Computed values

1. MnB4 [P21/c]: GGA-PBEsol unit-cell edge length a 5.384 Å, unit-cell parameter b 5.331 Å, c-axis lattice parameter 5.420 Å, angle β between lattice vectors a and c 114.60 °; vs experiment: a = 5.476, b = 5.367, c = 5.502 Å (monoclinic, Peierls-distorted, single crystal, 300 K, P21/c setting, single-crystal X-ray diffraction, on the paper's own axes)
2. chalcopyrite ZnSiAs2: DFT-LDA unit-cell edge length a 5.531 Å, c-axis lattice parameter 10.833 Å; vs experiment: a = 5.61, c = 10.88 Å